Simulation summary

MnCr2S4 (No. 141) | LDA | largest local spin magnetic moment μ_spin: 4.015 μ_B [lab value: MnCr2S4 (Fd-3m): ordered moment 4.7 μB (powder, for Mn, 4.2 K, neutron diffraction)]
MnFeSSe (No. 25) | HSEsol | largest local spin magnetic moment μ_spin: 3.638 μ_B
NiAs-type CrTe | HSEsol | largest local spin magnetic moment μ_spin: 4.001 μ_B [lab value: ordered moment 2.45 μB (NiAs type, for Cr)]
MgMn3F8 (No. 71) | PBE | largest local spin magnetic moment μ_spin: 4.564 μ_B
Ni6GaSi (No. 123) | RPBE | largest local spin magnetic moment μ_spin: 0.184 μ_B
Hf2TiVO8 (Pm) | r2SCAN | largest local spin magnetic moment μ_spin: 0.982 μ_B
CrSBr (No. 59) | LDA | largest local spin magnetic moment μ_spin: 3.138 μ_B [lab value: ordered moment 3.09 μB (orthorhombic FeOCl-type, for Cr, 1.8 K, neutron powder diffraction)]
Ba2ZrTiO6 (Fm-3m), neutral Zr interstitial, 30-atom cell | LDA+U | largest local spin magnetic moment μ_spin: 0.003 μ_B
MgEu(110) surface (No. 221), 11.3 Å film | PW91 | largest local spin magnetic moment μ_spin: 6.896 μ_B
MnS (No. 166) | LDA (VWN) | largest local spin magnetic moment μ_spin: 4.082 μ_B [lab value: MnS (α, Fm-3m): ordered moment 5 μB (for Mn, 4.2 K)]
PbFCl-type PrOCl(100) surface, 4.0 Å film | PBE | largest local spin magnetic moment μ_spin: 1.904 μ_B
GeCr2SiTe6 (No. 146), isolated sheet, 2 layers | PBE+D3(BJ) | largest local spin magnetic moment μ_spin: 2.974 μ_B
ilmenite-type ZnGeO3 (No. 148), Zn_Ge⁰ center, 40-atom cell | PBE | largest local spin magnetic moment μ_spin: 0.194 μ_B
NiAs-type MnSe (P63/mmc) | PBE | largest local spin magnetic moment μ_spin: 4.052 μ_B
HfVO4 (No. 119) | rSCAN | largest local spin magnetic moment μ_spin: 1.072 μ_B
Ba4ICl7 (Pm), neutral H interstitial, 24-atom cell | HSE06@PBE (remark: doubtful: differences from other cells or methods may come from unequal k-meshes, smearings or other settings) | largest local spin magnetic moment μ_spin: 0.212 μ_B
ilmenite NiTiO3 (No. 148) | optB88-vdW+U (remark: not the ground state) | largest local spin magnetic moment μ_spin: 1.754 μ_B [lab value: ordered moment 2.3 μB (for Ni, neutron diffraction)]
Fe2SeTe (No. 99), isolated sheet, 1 layer | LDA | largest local spin magnetic moment μ_spin: 2.142 μ_B
R-phase BiFeO3 | AM05 | largest local spin magnetic moment μ_spin: 3.635 μ_B [lab value: ordered moment 3.75 μB (R3c, for Fe)]
FeOCl (No. 13) | HSE06 | largest local spin magnetic moment μ_spin: 3.884 μ_B
Sc4YN5 (No. 12), V_Sc⁰ center (site 2 of 2), 50-atom cell | r2SCAN+D3(BJ) | largest local spin magnetic moment μ_spin: 0.418 μ_B
CdCl2-type NiCl2 (No. 166), isolated sheet, 1 layer | LDA | largest local spin magnetic moment μ_spin: 1.391 μ_B
SmY (No. 187) | PBEsol | largest local spin magnetic moment μ_spin: 6.008 μ_B
LiSr2CoN2 (No. 136) | LDA | largest local spin magnetic moment μ_spin: 1.467 μ_B
LiSnCl3 (No. 161), Mg_Li center, 1 in 6 | PBE (remark: doubtful) | largest local spin magnetic moment μ_spin: 0.361 μ_B
MnBi2Te4 (No. 166) | PBE+D3(BJ) | largest local spin magnetic moment μ_spin: 4.170 μ_B [lab value: ordered moment 4.04 μB (for Mn, 10 K, neutron powder diffraction)]
tetragonal MgF2, V_Mg⁰ center, 24-atom cell | r2SCAN+rVV10 (remark: doubtful: the cell, or its vacuum, may be too small for this result) | largest local spin magnetic moment μ_spin: 0.446 μ_B
K5Cl4I (No. 12), V_Cl⁰ center (site 1 of 2), 30-atom cell | r2SCAN | largest local spin magnetic moment μ_spin: 0.010 μ_B
FeGe2TaO6 (No. 225) | r2SCAN | largest local spin magnetic moment μ_spin: 2.316 μ_B
Na3Ag2Cl5 (Immm), neutral Ag vacancy, 30-atom cell | r2SCAN | largest local spin magnetic moment μ_spin: 0.133 μ_B
BiFe2AlO6 (No. 146) | r2SCAN | largest local spin magnetic moment μ_spin: 3.977 μ_B
TiCrBr5Cl, isolated sheet | PBE | largest local spin magnetic moment μ_spin: 2.859 μ_B